Computed values

When SrTa4O11 (space group P6322) is calculated with GW (G0W0@r2SCAN), the calculated E_g is 5.4 eV.
When Ni2PdPt3 (space group P4/mmm) is calculated with DFT (r2SCAN), the avg. Bader vol. (Ni) is 9.7 Å^3, the avg. Bader vol. (Pd) is 14.2 Å^3 and the avg. Bader vol. (Pt) is 16.4 Å^3.
We ran DFT (r2SCAN) on Ca5Ag3 (space group I4/mcm) and found that its 400–700 nm absorption cross section per volume of a sphere in water in the small-particle limit is 54 μm²/μm³ and its 700–1350 nm absorption cross section per volume of a sphere in water in the small-particle limit is 4.4 μm²/μm³.
When Pb5(AsO4)3Cl (space group P63/m) is calculated with DFT (r2SCAN), the average partial charge on lead by Bader partitioning is 1.49 e, the average partial charge on arsenic by Bader partitioning is 2.77 e, the average partial charge on oxygen by Bader partitioning is -1.25 e and the average partial charge on chlorine by Bader partitioning is -0.74 e.
We ran r2SCAN+rVV10 on NaBa4P3O (space group I4/mcm) and found that its P–P nearest-neighbor distance is 2.28 Å, its d_NN(Ba–O) is 2.53 Å, its d_NN(Ba–P) is 3.27 Å and its d_NN(Na–P) is 3.28 Å.
When HfTi4Mn5 (space group P4/mmm) is calculated with DFT (r2SCAN), the plasma energy ħω_p is 4.25 eV, the root mean square (RMS) electron velocity on the Fermi surface is 3.32 ×10⁵ m/s, the figure of merit ρ_0λ is 9.55 ×10⁻¹⁶ Ω m², the lowest Drude plasma frequency is 2.25 eV, the ħω_p (max) is 4.95 eV and the product of bulk resistivity and mean free path (ρ_0λ) along the optimal axis is 7.03 ×10⁻¹⁶ Ω m².
When LaScGa4 (space group P6/mmm) is calculated with DFT (r2SCAN), the perceptual lightness L* is 79, the CIELAB a* is -6, the b* (CIELAB color) is 5 and the chroma C* is 8.
When Sr5Bi3F (space group I4/mcm) is calculated with hybrid DFT (HSE06), the calculated smallest direct gap is 0.52 eV and the bandgap calculated with spin–orbit coupling (SOC) is 0.00 eV.
When cotunnite (PbCl2) (space group Pnma) is calculated with r2SCAN+rVV10, the ΔE_f is -1.4 eV atom⁻¹. When it is measured, the formation enthalpy is -359 kJ/mol, or -1.24 eV/atom (standard enthalpy quoted from a thermochemical table).
When Y2MnPdO6 (space group P21/c) is calculated with r2SCAN+U shifted to the HSE06 gap, the calculated absorption edge offset above E_g is 0.26 eV, the energy at which direct absorption first reaches 10 per micrometre is 2.11 eV, the direct-transition absorption coefficient α(589 nm) is 9.7 per μm and the photovoltaic efficiency limit of a 0.5 μm film from direct optical transitions is 19.1 %.
We ran DFT (r2SCAN) on SrAl2Ge2 (space group P-3m1) and found that its B_0 is 61 GPa.
We ran r2SCAN+rVV10 on CaAgScTe3 (space group Cmcm) and found that its hull distance is 61 meV atom⁻¹, its cohesive energy per atom is 4.05 eV atom⁻¹, its density is 5.79 g cm⁻³ and its energy of formation including the spin-orbit interaction is -1.194 eV atom⁻¹.
When BaZnO2 (space group Pnma) is calculated with r2SCAN+SOC, the spin-orbit-induced spin splitting in the valence band is 0.00 meV, the k-linear spin-splitting coefficient of the valence band is 0.00 eV Å, the conduction band spin-splitting energy is 0.00 meV and the spin-splitting coefficient α for conduction electrons is 0.00 eV Å.
When Pb2O3 (space group Pnma) is calculated with r2SCAN+SOC, the spin-orbit-induced spin splitting in the valence band is 0.00 meV, the k-linear spin-splitting coefficient of the valence band is 0.00 eV Å, the conduction band spin-splitting energy is 0.00 meV and the spin-splitting coefficient α for conduction electrons is 0.00 eV Å.
When RbUI2Br8 (space group P-1) is calculated with r2SCAN+rVV10, the hole band mass in a direction inclined at 12° to [100] is 5.0 m0, the m_h* (21° from b*) is 8.0 m0 and the hole effective mass at 10° from the normal to the ab plane is 31 m0.
We ran DFT (r2SCAN) on BaNiCuSi (space group P-6m2) and found that its partial DOS of Ba 5d states at E_F per eV and Ba atom is 0.57, its partial DOS of Ni 3d states at E_F per eV and Ni atom is 0.71, its partial DOS of Cu 3d states at E_F per eV and Cu atom is 0.13 and its partial DOS of Si 3p states at E_F per eV and Si atom is 0.49.
We ran DFT (r2SCAN) on Ir6Ga3Sn2B2 (space group P-62m) and found that its average volume per atom is 15 A^3/atom.
We ran r2SCAN+U+rVV10 on CsCuMnBr6 (space group P1) and found that its unsigned quadrupole coupling constant (QCC) of Cu is 60.3 MHz, its highest pure quadrupole resonance frequency of copper is 30.9 MHz, its V_zz at the Mn nucleus is -0.47 ×10²¹ V/m², its manganese electric field gradient (EFG) asymmetry parameter is 0.52, its unsigned quadrupole coupling constant (QCC) of Mn is 3.77 MHz and its highest pure quadrupole resonance frequency of manganese is 1.08 MHz.
When TlSbB2O6 (space group Cc) is calculated with DFT (r2SCAN), the d_NN(B–O) is 1.35 Å, the d_NN(Sb–O) is 1.95 Å and the d_NN(Tl–O) is 2.74 Å.
We ran DFT (r2SCAN) on SrCa(SO4)2 (space group P-3m1) and found that its B_0 is 64 GPa.
We ran DFT (r2SCAN) on Ca3PdSi3 (space group Cmcm) and found that its unscreened Drude plasma energy is 1.82 eV, its unscreened plasma energy (minimum over polarisation directions) is 1.08 eV, its lowest plasmon frequency is 14.27 eV, its opaque-surface solar absorptance α_sol is 51 %, its luminous transmittance of a 10 nm thick film is 30 % and its bandwidth of hyperbolic dispersion is 0.00 eV.
We ran DFT (r2SCAN) on Ag4AuZn4 (space group I4/mmm) and found that its B_0 is 110 GPa.
When La4AgSe2S (space group P2/m) is calculated with r2SCAN+rVV10, the elastic constant C44 is 43.9 GPa, the elastic constant C55 is 40.0 GPa, the elastic constant C66 is 32.5 GPa, the elastic constant C15 is -15.9 GPa, the elastic constant C25 is 19.2 GPa and the elastic constant C35 is 0.6 GPa.
We ran DFT (r2SCAN) on LiUNbO6 (space group P21/c) and found that its energy separation ΔE to the next valence band is 0.00 eV.